First-principles data

formula & space group & functional & remark & theoretical energy gap [eV] & experiment \\
\hline
LuZn$_8$Co$_{15}$S$_{32}$ & R$\bar{3}$m & HSE06 & - & 1.61 & - \\
CuAlS$_2$ & Pna2$_1$ & HSE06 & - & 3.34 & CuAlS2 (I-42d): band gap 3.45 eV \\
BaTb$_2$O$_4$ & Cmcm & HSE06 & 4f levels left out & 4.28 & - \\
ZrW$_2$O$_8$ & P$\bar{1}$ & HSE06 & - & 2.55 & ZrW2O8 (P213): band gap 4.0 eV \\